Calculated properties

At the r2SCAN level, CoPdNi (space group Imm2) shows an atomic volume of 12.3 Å^3/atom.
At the rVV10 level, Hf2S2SeTe (space group Cm) (Cm order with 30% unlike pairs) shows an atomic volume of 25.9 Å^3/atom.
At the PBEsol level, Nb₄InAlC₂ (space group #187) shows an atomic volume of 14.9 Å^3/atom.
According to HSE06, CdGePAs (space group #9) has an atomic volume of 23.8 Å^3/atom.
According to r2SCAN, GdPd3B (space group Pm-3m) (remark: doubtful) has an atomic volume of 16.0 Å^3/atom. As measured, it has a volume of 14.25 Å³/atom (diffraction).
According to r²SCAN+D4, C₆H₅BrN₂ (space group #2) (4 GPa) has an atomic volume of 9.8 Å^3/atom.
According to r2SCAN, Lu4Sc2RhO12 (space group P1) has an atomic volume of 12.2 Å^3/atom.
At the PET-OMat-S (machine-learned potential) level, Fe₇GaN₂ (space group #123) shows an atomic volume of 10.8 Å^3/atom.
According to PBEsol, ZrNbMn₂ (space group #141) (spins antiparallel between neighbouring (001) planes) has an atomic volume of 14.6 Å^3/atom.
At the r2SCAN level, SrAu₃Ni₂ (space group #191) shows an atomic volume of 18.4 Å^3/atom.
At the r2SCAN level, GeSi₅ (space group #42) shows an atomic volume of 21.6 Å^3/atom.
According to MS2, InN (space group P-6m2) has an atomic volume of 13.0 Å^3/atom. When InN (P63mc) is measured, the volume is 15.39 Å³/atom (diffraction).